Simulation summary

crystal, symmetry, case, functional, remark, result, experimental value
Pb6TeS2Se3, Cm, -, PBE, -, formation energy -0.48 eV/atom, -
intermetallic Ni6InSn, "P4/mmm, No. 123", -, LDA (VWN), -, magnetic moment 0.04 μB/atom, -
rocksalt MgS, "Fm-3m, No. 225", pressure: 5 GPa, PBE, without LO-TO splitting, highest zone-center phonon 268 cm-1, MgS (Fm-3m) at ambient pressure: highest zone-centre phonon = 240 cm⁻¹ (infrared spectroscopy)
CoCu2Al, P2/m, -, PBE, -, volume 12.0 Å³/atom, -
BaCa2PbO, P4/mmm, +1% biaxial strain in the (100) plane, PBEsol, -, "energy relative to the unstrained cell 1.188 meV/atom; mean in-plane stress, positive in tension 0.685 GPa", -
lithium gallium vanadium oxide (Li2GaVO4), "C2/m, No. 12", lattice fixed to that of Li2GaAlO4, PBEsol, -, mean distance to the nearest neighbour 2.008 Å; mean distance from the V site to its 6 nearest neighbours 1.997 Å, -
H2KO3PTe, "Cm, No. 8", +1.2% axial strain in the [010] direction, PBEsol, doubtful, hole mass (harmonic mean over directions) 1.544 m_e, -
BaIrAgIn2, I4mm, -, PET-MAD-S 1.6 (machine-learned potential), -, formation energy -0.34 eV/atom, -